{"compound": "Zr3Ni2S6", "space_group": "R3c, rhombohedral", "method": "r2SCAN+rVV10", "bulk modulus [GPa]": 94}
{"compound": "3R-molybdenum ditelluride", "space_group": "R3m, rhombohedral", "method": "r2SCAN+rVV10", "volume [Å³/atom]": 25.8, "observed": "MoTe2 (P63/mmc): volume 24.96 Å³/atom (diffraction)"}
{"compound": "ScAlO3", "space_group": "P63/mmc", "method": "r2SCAN, averaged at 300 K, over all directions", "mean hole mass [mₑ]": 1.21}
{"compound": "Mo12W13Se24S26", "space_group": "P-6, hexagonal", "system": "gap: HSE06, wavelength: 589, thickness: 500", "method": "r2SCAN with independent particles and HSE06's gap, at long wavelengths", "long-wave refractive index by independent particles": 3.42, "long-wave birefringence by independent particles": 0.654}
{"compound": "marcasite-type RuAs2", "space_group": "Pnnm", "system": "temperature: 300, bands: hse06, carriers: electrons, doping: 19", "method": "strained cells' levels (r2SCAN, without spin-orbit coupling)", "electrons' deformation potential [eV]": 1.5}
{"compound": "Nb2Ti(10-10) surface", "space_group": "P-3m1, trigonal", "method": "r2SCAN+rVV10", "surface energy [J/m2]": 2.64}
{"compound": "GaNi8Fe7", "space_group": "I4/mmm, tetragonal", "method": "r2SCAN", "energy of formation [eV/atom]": -0.13}
{"compound": "MgSiF6", "space_group": "P312", "method": "r2SCAN", "electronic permittivity by r2SCAN": 1.98}
{"compound": "BaAu2SnTe4", "space_group": "I222", "method": "HSE06", "lattice thermal conductivity in its best direction at 300 K by the Boltzmann equation in HSE06 [W/(m K)]": 0.53}
{"compound": "ReRh3Be16Al4", "space_group": "P-43m", "method": "r2SCAN", "net moment [μB/atom]": 0.00}
{"compound": "zinc-blende cadmium sulfide", "space_group": "F-43m, cubic", "method": "r2SCAN, from the elastic constants", "longitudinal sound speed of a polycrystal [km/s]": 4.20, "shear sound speed of a polycrystal [km/s]": 1.90, "Debye temperature from the elastic constants [K]": 214, "observed": "CdS (P63mc): transverse speed of sound 1.76 km/s, Debye temperature 215 K (from elastic constants, low-temperature limit, T = 0); CdS (wurtzite, P63mc): longitudinal speed of sound 4.24 km/s"}
{"compound": "YVB2O6", "space_group": "R-3, rhombohedral", "system": "temperature: 300", "method": "r2SCAN", "share of the heat-carrying phonons' scattering that is by four-phonon collisions at 300 K by the Boltzmann equation in r2SCAN [%]": 4.1, "free path beyond which half of the heat is carried at 300 K by the Boltzmann equation in r2SCAN [nm]": 36.6}
{"compound": "ZnCaP2", "space_group": "P21/m, monoclinic", "system": "wavelength: 248", "method": "HSE06 with independent particles, at long wavelengths", "long-wave refractive index by independent particles on HSE06's bands": 3.09, "long-wave birefringence by independent particles on HSE06's bands": 0.150}
{"compound": "SnYNaTe3", "space_group": "Imm2, orthorhombic", "method": "r2SCAN+rVV10", "density [g/cm³]": 5.39, "cohesive energy [eV/atom]": 3.85}
{"compound": "Au2AgNa3Se3", "space_group": "Pnma, orthorhombic", "method": "r2SCANh", "electronic permittivity": 5.09, "lowest optical vibration at Γ [cm⁻¹]": 18, "highest vibration at Γ, with the longitudinal shift [cm⁻¹]": 249}
{"compound": "RhNa9Si6O18(10-11) surface", "space_group": "R3, rhombohedral", "method": "r2SCAN+rVV10", "surface energy [J/m2]": 0.88}
{"compound": "MoB2S4", "space_group": "P3m1, trigonal", "method": "HSE06", "calculated band gap [eV]": 1.90}
{"compound": "Ta3TiSr4O12", "space_group": "P4/mmm, tetragonal", "method": "r2SCAN", "shear modulus [GPa]": 99, "Young's modulus [GPa]": 252}
{"compound": "RhInTeO6", "space_group": "P42nm, tetragonal", "system": "temperature: 300", "method": "r2SCAN", "lattice thermal conductivity along c at 300 K by the Boltzmann equation in r2SCAN [W/(m K)]": 18.35}
{"compound": "Ca2LaN2", "space_group": "R-3m", "method": "vdW-DF-cx", "density [g/cm³]": 3.79, "energy above competing phases [meV/atom]": 21, "states at Fermi level [per eV per atom]": 0.18}
{"compound": "NiAs-type manganese selenide", "method": "r2SCAN", "energy of formation [eV/atom]": -0.93, "observed": "MnSe (Fm-3m): formation enthalpy -37 kcal/mol (298 K)"}
{"compound": "NaBi3S4", "space_group": "Pm-3m", "method": "r2SCAN+rVV10", "volume [Å³/atom]": 24.2}
{"compound": "TiZr2Sc5N8", "space_group": "I4/mmm, tetragonal", "method": "r2SCAN", "net moment [μB/atom]": 0.00}
{"compound": "BeHfAs", "space_group": "P-6m2, hexagonal", "method": "r2SCAN+rVV10", "energy of formation [eV/atom]": -0.43}